Formula & Space group & Case & Functional & Remark & Result & measured \\
\hline
KVTe2O8 & C2/m, monoclinic & - & SevenNet-l3i5 (machine-learned potential) & - & VRH shear modulus G 12.17 GPa; isotropic Young's modulus in the Voigt–Reuss–Hill (VRH) scheme 30.32 GPa; isotropic Poisson ratio (VRH) 0.245; longitudinal sound speed in the polycrystalline material 3.097 km/s; transverse elastic wave velocity in the polycrystal 1.799 km/s; Debye temperature (elastic) 229.3 K & - \\
La4O3 & I4/mmm, tetragonal & +0.5% biaxial strain in the (001) plane & hybrid DFT (HSE06) & - & calculated band-gap energy 0.0 eV & - \\
Ba3ZrTi2O9 & Pmm2, orthorhombic & - & DFT (PBEsol) & - & V/N 13 Å^3/atom & - \\
Co2Ni2IrAl5 & P2/m, monoclinic & - & DFT (PBEsol) & - & V/N 12 Å^3/atom & - \\
vacancy-ordered double perovskite Rb2SeBr6 & - & at 2 GPa & TASK & - & electron effective mass 0.41 m0 & - \\
Sc2AlNbO7 & C2/m, monoclinic & C2/m order with 100% unlike pairs & HSE12 & - & calculated band-gap energy 5.8 eV & - \\
SbS3 & Cmcm & - & rVV10 & - & enthalpy of formation -0.2 eV per atom & - \\
In2Al6Sb5As3 & P3m1, trigonal & -1.5% biaxial strain in the (0001) plane & DFT (r2SCAN) & - & V/N 28 Å^3/atom & - \\
Pt3PdIn2 & P4/mmm, tetragonal & - & DFT-LDA & - & V/N 16 Å^3/atom & - \\
Pb6S2SeTe3 & C2/m & - & DFT (PBEsol) & doubtful & hole effective mass (harmonic mean over directions) 0.106 m0 & - \\
LuBiK2F8 & P4/mmm, tetragonal & - & DFT (r2SCAN) & doubtful: it includes the strain energy of another functional's geometry & enthalpy of formation -3.3 eV per atom & - \\
Ir2Co7Ni & P3m1 & - & DFT (r2SCAN) & - & magnetization M 1.4 μB per atom & - \\
SrB2S4 & R-3, rhombohedral & +3% biaxial strain in the (0001) plane & hybrid DFT (HSE06) & - & calculated band-gap energy 4.0 eV & - \\
Mg3Al2P4 & C2/c & - & PET-OMat-S (machine-learned potential) & without LO-TO splitting & highest Γ-point phonon frequency 426 cm-1 & - \\
C8H6BrN3O2 & P-1, triclinic & -2.4% biaxial strain in the (001) plane & r2SCAN+rVV10 & - & hole effective mass (harmonic mean over directions) 2.993 m0; energy difference ΔE with respect to the unstrained lattice 1.680 meV/atom; half-trace of the in-plane stress tensor (compression negative) -1.160 GPa & - \\
La2InTe & R-3m, rhombohedral & C2/m order & MACE-MPA-0 (machine-learned potential) & - & V/N 35 Å^3/atom & - \\
Ge3Si3N8 & C2 & on the lattice of Sn3Si3N8 & hybrid DFT (HSE06) & - & calculated band-gap energy 2.8 eV & - \\
Ga5N4As & R3m, rhombohedral & - & PET-MAD-S 1.6 (machine-learned potential) & - & VRH shear modulus G 71.92 GPa; isotropic Young's modulus in the Voigt–Reuss–Hill (VRH) scheme 185.4 GPa; second-order elastic constant C11 245.1 GPa; second-order elastic constant C12 100.9 GPa; second-order elastic constant C13 80.50 GPa; second-order elastic constant C33 304.9 GPa & - \\
lead carbonate & Pmmn, orthorhombic & at 2 GPa & r2SCAN+rVV10 & - & V/N 12 Å^3/atom & PbCO3 (Pnma) at ambient pressure: volume = 13.50 Å³/atom (diffraction) \\
UPtPb & P-62m, hexagonal & - & BLYP+SOC & - & mean density of states in a window of roughly ±0.2 eV centred on EF 1.776 states/eV per atom; largest single-site spin moment (m_max) 2.095 μB; maximum absolute local orbital moment 2.608 μB & - \\
Cs2HfF6 & Fm-3m & - & SevenNet-0 (machine-learned potential) & - & bulk modulus B 13 GPa & - \\
Al5MoRh4 & P4/mmm, tetragonal & - & r2SCAN+SOC & - & mean density of states in a window of roughly ±0.2 eV centred on EF 0.390 states/eV per atom; largest single-site spin moment (m_max) 0.662 μB; maximum absolute local orbital moment 0.012 μB & - \\
Pd5Ag4 & C2/m, monoclinic & - & PET-OMAD-S (machine-learned potential) & - & enthalpy of formation 0.0 eV per atom & - \\
CrGaB2O6 & R-3, rhombohedral & spins up-up-down & DSH & - & calculated band-gap energy 7.5 eV & - \\